DFT results

| Crystal | Symmetry | Case | lab value | Theory | Result |
|---|---|---|---|---|---|
| CdZnTe2 | P-4m2, tetragonal | (110) biaxial strain, ε = +1.2% | - | PBE+D3(BJ) | me* 0.07 m₀ |
| B2 AlRu | Pm-3m, cubic | - | volume 13.39 Å³/atom (diffraction) | PW91 | volume per atom 13.6 Å^3/atom |
| RbLaVO4 | P4/nmm, tetragonal | - | - | r2SCAN meta-GGA | largest atomic spin magnetic moment 0.950 μ_B |
| zinc oxide (ZnO) | P4/mmm, tetragonal | (001) biaxial strain, ε = -3% | unstrained ZnO (wurtzite, P63mc): band gap 3.37 eV (bulk) | HSE06 hybrid DFT | computed direct gap Eg,dir 3.889 eV |